Calculated properties

Within HSE06, hafnium disilicide (HfSi2) (P6222) (remark: without LO-TO splitting) is found to have a highest zone-center phonon of 358 cm⁻¹. Within PET-OMat-S (machine-learned potential), intermetallic NiCuAl (Cmcm) (+2.4% equibiaxial strain in (010)) (remark: without LO-TO splitting) is found to have a highest zone-center phonon of 327 cm⁻¹. TlTaF6 (thallium tantalum fluoride) (R-3m) was studied in rVV10 (remark: without LO-TO splitting), where its highest zone-center phonon equals 656 cm⁻¹. Cd3Mg3S5Te (P3m1) was studied in MACE-MPA-0 (machine-learned potential) (remark: without LO-TO splitting), where its highest zone-center phonon equals 361 cm⁻¹. LaPdIn2Si (lanthanum palladium indium silicide) (Imm2) was studied in PBEsol (remark: without LO-TO splitting), where its highest zone-center phonon equals 327 cm⁻¹. intermetallic CaMgAu2 (P4/mmm) (+1.2% shear deformation between [100] and [001]) was studied in PET-MAD-S 1.6 (machine-learned potential) (remark: without LO-TO splitting), where its highest zone-center phonon equals 242 cm⁻¹. Na4AuIBrCl (P2/m) (+1.6% uniaxial strain along [001]) was studied in r2SCAN (remark: without LO-TO splitting), where its highest zone-center phonon equals 197 cm⁻¹. Within r2SCAN, gamma-magnesium orthogermanate (remark: without LO-TO splitting) is found to have a highest zone-center phonon of 771 cm⁻¹. As measured, it has a highest zone-centre phonon of 777 cm⁻¹ (powder, Raman). Within SevenNet-0 (machine-learned potential), Ga4BSb5 (R3m) (remark: without LO-TO splitting) is found to have a highest zone-center phonon of 453 cm⁻¹. wolframite-type MgMoO4 (P2/c) (-2.4% biaxial strain in the (001) plane) was studied in PBEsol (remark: without LO-TO splitting), where its highest zone-center phonon equals 907 cm⁻¹. Cd3HgS2Se2 (R3m) (+1.12% shear deformation between [0001] and [11-20]) was studied in PET-OMat-S (machine-learned potential) (remark: without LO-TO splitting), where its highest zone-center phonon equals 262 cm⁻¹. Within LDA, Pb4GeSn3 (Cmm2) (+3.6% axial strain in the [001] direction) (remark: without LO-TO splitting) is found to have a highest zone-center phonon of 192 cm⁻¹. Rb2K2BeAsP (R3m) (-2% axial strain in the [11-20] direction) was studied in PBEsol (remark: without LO-TO splitting), where its highest zone-center phonon equals 823 cm⁻¹. Within SevenNet-l3i5 (machine-learned potential), CuNiGe4 (R-3m) (remark: without LO-TO splitting) is found to have a highest zone-center phonon of 208 cm⁻¹. Sn6SiO8 (F-43m) (at 7.5 GPa) was studied in r2SCAN (remark: without LO-TO splitting), where its highest zone-center phonon equals 918 cm⁻¹. Within r²SCAN+D3(BJ), Au2Br3Cl (Pm) (at 8 GPa) (remark: without LO-TO splitting) is found to have a highest zone-center phonon of 259 cm⁻¹.